Calculated properties

Crystal; Symmetry; System; measured; Method; Remark; Result
hexagonal Be₃InPSb₂; #187; -; -; MACE-MPA-0 (machine-learned potential); -; volume 20 Å³/atom
B3 AlSb; -; (111) in-plane biaxial strain of +1.2%; -; PBEsol; -; lowest optical phonon at the zone centre (negative if imaginary) 304.5 cm⁻¹
hexagonal TaN; #194; under biaxial strain of -4.5% in the (0001) plane, other dimensions fixed; unstrained TaN (ε, hexagonal B35): band gap 0 eV (a metal, no gap); optB88-vdW; -; theoretical band gap 0.0 eV
SiGe; Pmma; -; -; PBE; -; formation energy 0.0 eV/atom
ErVC2; R-3m; on the lattice of ErNbC2; -; PBE+U; -; theoretical band gap 0.0 eV
cubic AuGaAl; #216; under biaxial strain of +4.5% in the (001) plane, other dimensions fixed; -; PBE; -; "density of states within about 0.2 eV of the Fermi level 0.331 states/eV per atom; mean Fermi velocity 10.11 10⁵ m/s"
rhombohedral Al₂O₃; #160; +2.4% [0001] uniaxial strain; unstrained Al2O3 (R-3c): volume 8.47 Å³/atom (diffraction); rigid-ion Morse (force field); -; volume 9 Å³/atom
orthorhombic HfIr₃Rh₃As₄; #38; (100) in-plane biaxial strain of +2%; -; rev-vdW-DF2; -; volume 16 Å³/atom
VTe; Cmcm; -; -; WC; doubtful: it relaxed to a cell whose proportions differ from the given one's by over 8%; magnetic moment 0.0 μB/atom
tetragonal LaMnAg₂; #123; -; -; r2SCAN; -; "density of states within about 0.2 eV of the Fermi level 0.594 states/eV per atom; mean Fermi velocity 4.688 10⁵ m/s; spin polarisation near the Fermi level -13.50 %; largest spin moment on one atom 4.146 μB"
BiFeO3; R3m; at 8 GPa; BiFeO3 (rhombohedral R3c) at ambient pressure: density 8.33 g/cm³ (powder, X-ray density, XRD Rietveld); PBEsol; -; "lattice constant a 5.322 Å; lattice constant c 6.657 Å; density 9.545 g/cm³; mean distance to the nearest neighbour 1.963 Å; shortest distance from Bi to its first shell of neighbours 2.303 Å; longest distance from Bi to its first shell of neighbours 2.303 Å"
monoclinic SnGe₂Si₃N₈; #6; -2% [001] uniaxial strain; -; PBE; -; "energy relative to the unstrained cell 3.340 meV/atom; uniaxial stress, positive in tension -4.321 GPa"
rhombohedral Sn₃PO₄F₃; #146; (0001) in-plane biaxial strain of -0.5%; unstrained Sn3PO4F3 (R3): volume 17.34 Å³/atom (diffraction); PBE; -; volume 19 Å³/atom
Ta4WS10; -; sheet; -; r2SCAN+SOC; -; work function 6.0 eV
orthorhombic NaTiSSe; #25; -; -; LDA; -; "lattice constant a 3.876 Å; lattice constant b 3.921 Å; lattice constant c 6.494 Å; density 3.061 g/cm³; mean distance to the nearest neighbour 2.425 Å; shortest distance from Na to its first shell of neighbours 2.677 Å"
Ru7Si4; P-6m2; -; -; PW91; -; volume 14 Å³/atom